First-principles data

| Crystal | Space group | Case | Functional | Remark | Result | experiment |
|---|---|---|---|---|---|---|
| CdSnSb2 | R3m, rhombohedral | biaxial ε∥ = -4.5%, (0001) plane | RPBE | - | theoretical VBM–CBM gap 0.00 eV | - |
| rock-salt lead sulfide | - | - | GGA-PBE | without LO-TO splitting | maximum zone-center phonon frequency (no LO-TO splitting) 45 cm^-1 | highest zone-centre phonon = 65.04 cm⁻¹ (300 K, zone-centre TO phonon) |
| Mg2ZnCl6 | C2/m, monoclinic | in the Mg2CdCl6 lattice | HSE06@PBE | - | theoretical direct band gap 5.694 eV | - |
| FeCoTe2 | Imm2, orthorhombic | biaxial ε∥ = -1.2%, (001) plane | PET-OMat-S (machine-learned potential) | - | E_strained − E_unstrained 2.000 meV atom⁻¹; direction-averaged in-plane stress σip (positive for tension) -1.580 GPa | - |
| zirconium silicon telluride | P4/nmm, tetragonal | in the ZrSiSe lattice | GGA-PBEsol | - | K0 174 GPa | - |
| silica | P6222, hexagonal | biaxial ε∥ = +2.4%, (10-10) plane | HSE06@PBE | - | theoretical VBM–CBM gap 7.15 eV | unstrained SiO2 (amorphous, fused silica): band gap = 8.9 eV |
| FeAuNi2 | R-3m | - | SevenNet-0 (machine-learned potential) | without LO-TO splitting | maximum zone-center phonon frequency (no LO-TO splitting) 258 cm^-1 | - |
| tantalum phosphide | I41md, tetragonal | [100] axis strained uniaxially by -0.8% | rSCAN | - | volume 15.7 A^3/atom | - |
| tungsten mononitride | P63mc, hexagonal | biaxial ε∥ = +1%, (0001) plane | GGA-PBEsol | - | volume 11.7 A^3/atom | unstrained WN (P-6m2): volume = 10.23 Å³/atom (diffraction) |
| trigonal magnesium bismuthide | - | - | PET-OMat-S+D3(BJ) (machine-learned potential) | - | K0 45 GPa | bulk modulus = 37 GPa (trigonal CaAl2Si2-type, 300 K, equation of state fit to powder XRD) |
| NbSTe | F-43m, cubic | - | GGA-PBE | - | theoretical VBM–CBM gap 0.00 eV | - |
| AgGaSeTe | Cm, monoclinic | [001] axis strained uniaxially by -1.6% | r²SCAN | - | volume 23.3 A^3/atom | - |
| MgSnS2 | P4/nmm, tetragonal | at 6 GPa | LDA | - | volume 19.3 A^3/atom | - |
| InGaO3 | R3c, rhombohedral | - | LDA | - | Voigt–Reuss–Hill shear modulus 82.02 GPa; Young's modulus E in the Hill approximation 215.5 GPa; C11 352.4 GPa; C12 173.0 GPa; C13 118.3 GPa | - |
| ordered Ba0.5Sr0.5HfO3 | P4/mmm, tetragonal | at 10 GPa | GGA-PBE | - | volumetric strain -5.452 % | - |
| CoAuAl3 | P3m1 | - | GGA-PBE | - | DOS within ~0.2 eV of EF 0.230 states/eV per atom | - |
| RuNb2WC4 | Pmm2, orthorhombic | - | revPBE | - | DOS within ~0.2 eV of EF 0.410 states/eV per atom | - |
| zinc-blende iron mononitride | - | under uniaxial strain of +1.6% in the [110] direction, other dimensions fixed | GGA-PBEsol | - | DOS within ~0.2 eV of EF 0.657 states/eV per atom; average vF 3.645 10⁵ m/s; E_strained − E_unstrained 3.113 meV atom⁻¹; tension-positive uniaxial stress 6.689 GPa | - |
| CoNi3Si8 | Pm-3m, cubic | - | r²SCAN | doubtful: it includes the strain energy of another functional's geometry | E_f -0.40 eV/atom | - |
| SnSe | - | sheet, +2% biaxial strain in its plane | PW91 | - | electron affinity (EA) 3.53 eV | - |
| tin monosulfide | Pnma, orthorhombic | - | GGA-PBEsol | - | volume 23.5 A^3/atom | volume = 24.19 Å³/atom (diffraction) |
| ordered ZnS0.5Se0.5 | P3m1, trigonal | biaxial ε∥ = +2%, (0001) plane | rVV10 | - | volume 22.4 A^3/atom | - |
| Ga3PAsSb | P3m1, trigonal | - | GGA-PBE | - | K0 57 GPa | - |
| Sn2TiSiO8 | I-4m2, tetragonal | - | PBE+U | - | mh* (harmonic average over directions) 4.308 m_e | - |